Within PBE, YbTe (Fm-3m) is found to have a V/N of 31.3 Å^3/atom. Experiment gives it a volume of 32.25 Å³/atom (diffraction). PbVO3Cl (Pnma) was studied in revTPSS, where its calculated direct gap Eg^dir equals 2.22 eV. When PbVO3Cl (Pnma) is measured, the band gap is 2.25 eV (powder, diffuse reflectance). Within r2SCAN+D4, HgSO4 (mercuric sulfate) (Pmn2_1) is found to have a cell parameter a of 6.620 Å, a cell length b of 4.766 Å and a unit cell dimension c of 4.821 Å. Experiment gives HgSO4 (Pmn21) a = 6.572, b = 4.778, c = 4.812 Å (diffraction, on the paper's own axes). BaZnOS (Cmcm) (on the r2SCAN structure) was studied in CAM-B3LYP, where its calculated direct gap Eg^dir equals 6.61 eV.